| Crystal | Space group | System | Functional | Remark | Result | expt. |
|---|---|---|---|---|---|---|
| Mg2Ga2Al3 | #12 | - | PET-MAD-S 1.6 (machine-learned potential) | - | lowest optical phonon at the zone centre (negative if imaginary) 105.8 cm⁻¹ | - |
| beta-BaV2P4O14 | - | - | DFT-PBEsol | - | lattice constant a 6.155 Å; lattice constant b 6.269 Å; lattice constant c 7.893 Å | a = 6.269, b = 7.864, c = 6.159 Å (on the paper's own axes) |
| EuIn2Ir4Ge4 | I-42m | (001) surface, 8.7 Å film | DFT-r2SCAN | - | work function 4.95 eV | - |
| Hf4Zr2TiN7 | #160 | O_N center (site 4 of 7), 14.3% O-doped | LDA (VWN) | - | density of states within about 0.4 eV of the Fermi level 0.351 states/eV per atom | - |
| CrCo | #51 | (001) surface, 8.6 Å thick | DFT-r2SCAN | - | surface energy 3.18 J/m2 | - |
| Ta2Ru3Co3 | #25 | Fe_Co center (site 1 of 2), 1 out of 12 | DFT-PBEsol | - | density of states within about 0.4 eV of the Fermi level 1.125 states/eV per atom; spin polarisation near the Fermi level -3.90 %; net spin moment of the cell 2.214 μB; largest spin moment on one atom 1.593 μB | - |
| MgHf3Pd12 | #123 | Co_Pd center (site 1 of 5), 1 out of 24 | DFT-r2SCAN | doubtful | density of states within about 0.4 eV of the Fermi level 0.274 states/eV per atom | - |
| Heusler NbCo2Al | #225 | - | r²SCAN+rVV10 | - | density of states within about 0.4 eV of the Fermi level 0.248 states/eV per atom; spin polarisation near the Fermi level 90.61 %; largest spin moment on one atom 1.182 μB | ordered moment 0.67 μB (for Co) |
| ZrTiPd2Cu2Al2 | #115 | - | AM05 | - | volume 14.8 Å³/atom | - |
| YbSn3 | - | (111) surface slab, ~11 Å thick, outermost Sn replaced by In | MVS | - | work function 3.80 eV | - |
| ScNb2B6 | #191 | (10-10) surface, 13.9 Å thick | PET-MAD-S 1.6 (machine-learned potential) | - | surface energy 3.55 J/m2 | - |
| Ta2MoZn | #123 | Ta_Zn⁰ center, supercell of 32 atoms | DFT-HSE06 | - | density of states within about 0.4 eV of the Fermi level 0.414 states/eV per atom | - |
| Y2STeSe | #8 | - | rev-vdW-DF2 | - | formation energy -1.79 eV/atom | - |
| delafossite CuGaO2 | #166 | S_O center, 3.12% S-doped | DFT-HSE06 | - | lattice constant a 3.000 Å; lattice constant c 17.27 Å; mean distance from the doped site to its 4 nearest neighbours 2.204 Å; change in volume per atom 2.093 % | - |
| MgTiAu4 | P4/mmm | (110) surface, 4.8 Å film | DFT-r2SCAN | - | surface energy 1.05 J/m2 | - |
| C40 TaSi2 | - | - | DFT-r2SCAN | - | bulk modulus 196 GPa | bulk modulus 192.5 GPa (295 K, resonant ultrasound spectroscopy) |
| La3Co3Bi | #176 | (0001) surface, 6.3 Å thick | DFT-PBEsol | - | net magnetic moment 0.00 μB/atom | - |
| TiNb4C4 | I4/m | (001) surface, 6.7 Å film | DFT-r2SCAN | - | surface energy 1.80 J/m2 | - |
| Hf2PdCu2 | #127 | (100) surface, 6.8 Å thick | vdW-DF-C09 | doubtful: it includes the strain energy of another functional's geometry | surface energy 2.39 J/m2 | - |
| Rh3Al | #127 | Ag_Rh center (12-fold site), 1 out of 24 | DFT-r2SCAN | - | density of states within about 0.4 eV of the Fermi level 0.784 states/eV per atom | - |
| SnTe2 | #186 | Bi_Sn center, 1 out of 8 | r²SCAN+SOC | doubtful: it includes the strain energy of another functional's geometry | substitution energy 0.53 eV | - |
| WMo2VTe8 | #25 | neutral vanadium-on-Te antisite (site 2 of 4), supercell of 24 atoms | DFT-r2SCAN | - | density of states within about 0.4 eV of the Fermi level 0.318 states/eV per atom; spin polarisation near the Fermi level -11.09 %; net spin moment of the cell 2.546 μB; largest spin moment on one atom 1.742 μB | - |
| CoCuAl | #11 | - | DFT-r2SCAN | - | density of states within about 0.4 eV of the Fermi level 0.477 states/eV per atom; spin polarisation near the Fermi level -48.66 %; largest spin moment on one atom 1.770 μB | - |
| bct Sn | #139 | (101) surface, 10.3 Å thick | DFT (LDA) | doubtful: it includes the strain energy of another functional's geometry | surface energy 0.53 J/m2 | Sn (I41/amd): mean surface energy 0.68 J/m² (solid at melting point) |